| crystal | symmetry | case | experimental value | theory | remark | result |
|---|---|---|---|---|---|---|
| AsGa3PSb | #156 | neutral antisite P on the Ga sublattice (PGa) (next to 3 As and 1 P), vs. pure elements, 36 atoms/cell | - | r2SCAN | - | E_form 2.72 eV |
| YCuS2 | P3m1 | - | - | GW (G0W0 from PBE) | - | calculated direct band gap 2.602 eV |
| Mo3Al2C | P4132 | Tl substituting for Al, 1 in 8 | - | SevenNet-l3i5 (machine-learned potential) | - | substitutional energy 2.44 eV |
| Mg3ZnO4 | P4/nmm | F substituting for O (site 1 of 4), 6.25% F | - | r2SCAN | - | calculated largest gap near EF 2.389 eV; calculated HOMO-LUMO gap 0.000 eV |
| intermetallic ScNi2Zn10 | #2 | - | - | r2SCAN | - | electronic DOS in a window of about ±0.4 eV centered on the Fermi energy 0.407 states/eV per atom |
| O5PTa | #129 | - | O5PTa (P21/c): volume = 14.08 Å³/atom (diffraction) | PBEsol | - | atomic volume 11.9 Å³ per atom |
| Mo2C (molybdenum hemicarbide) | - | (11-20) slab, about 10 Å thick, with chromium in place of the outermost molybdenum | - | r2SCAN | doubtful | workfunction 4.21 eV |
| Cu3PS4 (copper(I) tetrathiophosphate) | #31 | Cu-site Pd (PdCu) (site 1 of 2), 1/12 substitution | - | PBEsol+DMFT | doubtful: the run may have ended in a false, metastable or unconverged electronic or spin state | largest long-lived d-shell local moment in the paramagnetic state 0.026 μ_B; instantaneous d-shell moment (maximum over sites) 0.468 μ_B |
| intermetallic LaFeCuAl5 | #5 | - | - | r2SCAN | - | calculated band gap 0.00 eV |
| Au3Ge2 | P-1 | (100) surface, 9.8 Å film | - | BEEF-vdW | - | calculated band gap 0.00 eV |
| A15 AlV3 | - | Al-site In (In_{Al}), 25% In doping | - | LDA | - | electronic DOS in a window of about ±0.4 eV centered on the Fermi energy 1.394 states/eV per atom |
| Cs2F4O2Os | #12 | neutral F self-interstitial (F_{i}), 36 atoms/cell | - | AM05 | doubtful | total magnetization of the cell 0.193 μ_B; largest on-site spin moment 0.154 μ_B |
| intermetallic Nb2CoAl3 | #194 | - | - | MS-PBEl | doubtful: it includes the strain energy of another functional's geometry | formation energy per atom -0.45 eV per atom |
| platinum rhodium sulfide (PtRh2S4) | #141 | S-site Sb (SbS), 1/16 substitution | - | LDA | - | electronic DOS in a window of about ±0.4 eV centered on the Fermi energy 0.506 states/eV per atom |
| Mg4Ag3Sn | R-3m | - | - | LDA | - | electronic DOS in a window of about ±0.2 eV centered on the Fermi energy 0.285 states/eV per atom |
| La3AgSnS7 | P63 | - | - | LDA | - | calculated largest gap near EF 1.907 eV; calculated HOMO-LUMO gap 1.907 eV |